DFT results

r2SCANh predicts that ZnTe [F4̄3m] has a computed band gap of 2.34 eV. Measurements on it find a band gap of 2.26 eV (bulk).
vdW-DF-cx predicts that calcite-type ZnCO₃ has a bulk modulus of 129 GPa. As measured, it has a bulk modulus of 124 GPa.
RPBE gives Al₂Be₃Si₆O₁₈ beryl an enthalpy of formation of -2.65 eV per atom. When it is measured, the formation enthalpy is -9007 kJ/mol (beryl, 298 K).
RPBE gives chalcopyrite ZnSiAs₂ [I4̄2d] a static εr of 15.1.
B3LYP predicts that EuSe2 [I4/mcm] has a computed band gap of 1.25 eV.
optB86b-vdW gives orthorhombic CsPbBr3 [Pnma] (remark: it relaxed far from the starting structure) a bulk modulus of 18 GPa. In the lab, CsPbBr3 (Pnma) shows a bulk modulus of 15 GPa (orange 3D perovskite, single crystal, high-pressure single-crystal XRD).
OFR2 predicts that GaZrPd₂ [Fm3̄m] has a lattice constant a of 6.384 Å. When it is measured, a = 6.375 Å (polycrystal, powder XRD).
rev-vdW-DF2 gives InBa₃S₄Cl [I4/mcm] an enthalpy of formation of -1.93 eV per atom.
AM05 predicts that blue vitriol (CuSO₄·5H₂O) has a spin magnetic moment μS on the copper atom of 0.67 μB.
SCAN predicts that rock-salt LiBr [Fm3̄m] has a frequency of the q = 0 transverse optical mode of 149 cm^-1. Experiment gives LiBr (Fm-3m) a zone-centre TO phonon of 170.9 cm⁻¹ (300 K).
B3LYP gives Cs2TlAgBr6 [Fm-3m] a mean atomic volume of 37.8 Å^3/atom.
r2SCAN+rVV10 gives rock-salt SmS [Fm-3m] (4f electrons in the valence) a bulk modulus of 60 GPa. As measured, SmS (Fm-3m) has a bulk modulus of 47.6 GPa (X-ray).
HSE06 gives In₂La₂BaS₇ [Pbam] (r2SCAN-optimized structure) a computed band gap of 2.25 eV.
HSE06 gives TbRbSe₂ [R3̄m] a lattice constant a of 4.240 Å and a c lattice constant of 23.852 Å. Experiment gives it a = 4.22, c = 23.631 Å (153 K, X-ray diffraction).
PBEsol gives AgInTe2 [I-42d] an enthalpy of formation of -0.22 eV per atom. Experiment gives it a formation enthalpy of -115.1 kJ/mol, or -0.2982 eV/atom (powder, 298 K, solid-state EMF at 420-489 K).
MS2 gives Ga₃Pr₃Ge₂O₁₀S₃ [P6̄2c] a mean atomic volume of 15.5 Å^3/atom.
LAK gives Ti2CS [P63/mmc] an enthalpy of formation of -1.30 eV per atom.
revTPSS gives Ca4Al6WO16 [I-43m] a mean atomic volume of 15.4 Å^3/atom. In experiments on Ca4Al6WO16 (I-43m), the volume is 14.85 Å³/atom (diffraction).
PBE gives rock-salt CoO [Fm-3m] (remark: the same as without the splitting, since it is a metal in PBE) a highest zone-centre mode frequency (LO/TO splitting included) of 353 cm^-1. Experiment gives it a zone-centre LO phonon of 542 cm⁻¹ (NaCl structure).
r²SCAN predicts that CdNa₂Ge₂Se₆ [Cc] has an enthalpy of formation of -0.73 eV per atom.
PBE0 gives BiTlS₂ [R3̄m] (cell and ions relaxed in r2SCAN+rVV10) a computed band gap of 1.40 eV. Measurements on it find a band gap of 0.4 eV.
RPBE predicts that TiRh [P4/mmm] has a net spin moment of 0.00 μB per atom.
PBE+D3 predicts that chalcostibite CuSbS₂ [Pnma] has a mean atomic volume of 20.1 Å^3/atom. As measured, it has a volume of 20.70 Å³/atom (diffraction).
TASK predicts that CaAlSiN3 [Cc] (on the r2SCAN structure) has a computed minimum direct band gap of 4.74 eV. In the lab, CaAlSiN3 (orthorhombic, Cmc21) shows a band gap of 4.91 eV.